DFT results

- PbGaSiH [P3m1]: DFT (PBEsol) formation energy 0.2 eV per atom
- aluminum nitride, at 5 GPa: DFT (PBEsol) (remark: without LO-TO splitting) highest zone-center phonon 734 cm⁻¹; vs experiment: AlN (F-43m): highest zone-centre phonon = 646 cm⁻¹ (film, infrared spectroscopic ellipsometry)
- B2 RuTi [Pm-3m]: DFT (r2SCAN) volume 14 Å³ per atom; vs experiment: volume = 14.42 Å³/atom (diffraction)
- WIr2Ag [P4/mmm]: DFT (PBEsol) density 18.59 g/cm³, mean distance to the nearest neighbour 2.705 Å, lattice constant a 2.792 Å, lattice constant c 7.747 Å, mean distance from the Ag site to its 12 nearest neighbours 2.837 Å
- wurtzite magnesium selenide: DFT (PBEsol) calculated band gap 2.5 eV; vs experiment: MgSe (zinc blende, F-43m): band gap = 4.05 eV (300 K)
- CdZnS2 [P-4m2]: Stillinger-Weber (force field) volume 22 Å³ per atom
- zinc-blende BeS [F-43m], at 3 GPa: DFT (PBEsol) volume 14 Å³ per atom
- In2PSb [R3m]: LAK (remark: doubtful: it includes the strain energy of another functional's geometry) formation energy -0.3 eV per atom